Compound  Symmetry  Case  Method  Remark  Result  experiment
marcasite-type FeSe$_2$  -  -  vdW-DF2  -  spin moment at the Fe site 0.00 μ_B  -
NaNO2  Imm2  -  PBE+D3  without LO-TO splitting  top zone-centre optical mode 1321 cm^-1  highest zone-centre phonon 1320 cm⁻¹ (ferroelectric, 298 K, A1 internal mode nu1, only TO modes listed)
BeBr$_2$  Ibam, No. 72  -  BLYP  it relaxed far from the starting structure  a-axis lattice constant 10.345 Å; cell length b 18.818 Å; unit-cell edge length c 5.705 Å  a = 5.569, b = 10.405, c = 5.543 Å (diffraction, on the paper's own axes)
brown phase BaNd$_2$CuO$_5$  -  -  BLYP  of the electrons alone, at long wavelengths  refractive index 2.33; n$_{max}$ − n$_{min}$ 0.153  -
Rb$_2$CO$_3$  P2$_1$/c, No. 14  -  rVV10  -  a-axis lattice constant 5.903 Å; cell length b 10.213 Å; unit-cell edge length c 7.125 Å; β angle 99.07 deg  -
chalcopyrite CdSnAs$_2$  -  -  SCAN  -  heat of formation -0.15 eV per atom  formation enthalpy -60.7 kJ/mol
GdSi  Pnma  -  r²SCAN+D4  in its own antiferromagnetic order  magnetic moment 0.00 μB per atom  saturation moment per atom 3.65 μB (single crystal, in a saturating field, 4.2 K, pulsed-field magnetization up to 40 T)
rock-salt CeS  -  -  AM05  -  atomic volume 22.0 A^3/atom  volume 24.11 Å³/atom (diffraction)
TlHgCl$_3$  Pnma, No. 62  geometry optimized at the r²SCAN+rVV10 level  DFT-HSE06  -  computed smallest direct gap 3.45 eV  band gap 2.74 eV (single crystal, 292 K, optical absorption edge)
xenotime YPO$_4$  I4$_1$/amd, No. 141  -  B3LYP  -  computed VBM–CBM gap 8.00 eV  optical gap 8.55 eV (powder, 7 K, exciton peak in VUV luminescence excitation spectrum)
BaGa$_2$Si$_2$O$_8$  C2/c, No. 15  -  HSE06+D3  -  electronic contribution to the dielectric constant 2.62  -
scheelite-type CaMoO$_4$  -  -  PBE+D3  the highest polar mode's  ω$_{TO}$(Γ) 781 cm^-1  -
hexagonal FeGe  -  -  PBE0  -  magnetic moment 1.32 μB per atom  FeGe (B20, P213): saturation moment per atom 0.5 μB (bulk, field-saturated helimagnet)
FeSi-type PdGa  -  -  DFT (LDA)  -  longitudinal sound speed c$_l$ 4.95 km/s; S-wave velocity V$_S$ 2.47 km/s; Debye temperature 341 K  -
FeOCl  Pmmn, No. 59  -  r²SCAN+D4  -  spin moment at the Fe site 3.73 μ_B  -
Cr$_2$GeC MAX phase  -  -  r²SCAN0  -  atomic volume 12.4 A^3/atom  -
PbCu$_2$O$_2$  C2/c, No. 15  -  HSE06, corrected for spin-orbit coupling  -  heat of formation -0.67 eV per atom  -
ErPdBi  F-43m  -  MS2  -  heat of formation -0.97 eV per atom  -
Pb$_2$Nb$_2$O$_3$(SeO$_3$)$_4$  C2/c, No. 15  -  HSEsol  -  computed smallest direct gap 3.88 eV  -
cubic RbBH$_4$  F$\bar{4}$3m, No. 216  -  DFT (LDA)  -  heat of formation -0.47 eV per atom  RbBH4 (Fm-3m): formation enthalpy -246 kJ/mol (298 K)
CaAlSiN$_3$  Cc, No. 9  -  OFR2  -  heat of formation -1.40 eV per atom  -
HgIn2Te4  I-42m  on the r2SCAN+rVV10 structure  HISS  -  computed VBM–CBM gap 1.45 eV  band gap 0.9 eV (defect stannite, single crystal, 300 K, direct, E perpendicular to c, electroreflectance)
GdC2  I4/mmm  -  DFT-HSE06  -  atomic volume 14.5 A^3/atom  -
demicheleite-(Br) (BiSBr)  Pnma, No. 62  -  r²SCAN-L  -  computed VBM–CBM gap 2.19 eV  optical gap 1.96 eV (optical absorption)
Pb$_3$(B$_3$O$_7$)(NO$_3$)  Pnma, No. 62  -  HSE06+D3  -  atomic volume 13.3 A^3/atom  volume 13.46 Å³/atom (293 K, diffraction)
K$_2$Mn(SO$_4$)$_2$·2H$_2$O  P$\bar{1}$, No. 2  -  r²SCAN+rVV10  -  atomic volume 11.5 A^3/atom  volume 11.94 Å³/atom (diffraction)
NdScO3  Pnma  -  B3LYP  -  electronic contribution to the dielectric constant 4.23  -
NbBr5  P-1  on the r2SCAN+rVV10 structure  DD-RSH-CAM with spin-orbit coupling  -  computed smallest direct gap 3.15 eV  -
HgIn2S4  Fd-3m  -  RPBE  -  atomic volume 24.9 A^3/atom  volume 22.57 Å³/atom (diffraction)
Cs$_2$KMnF$_6$  Fm$\bar{3}$m, No. 225  -  PBE0  -  atomic volume 18.9 A^3/atom  -
BaLa$_2$In$_2$Se$_7$  Pbam, No. 55  geometry optimized at the r²SCAN+rVV10 level  G0W0 and the Wannier-Mott model, for the lowest exciton, which may be dark or indirect  with the binding by the Wannier–Mott model  computed E$_g$^opt 1.85 eV  -
B1 KI  -  -  r²SCAN+D4  -  heat of formation -1.70 eV per atom  formation enthalpy -327.9 kJ/mol (298 K)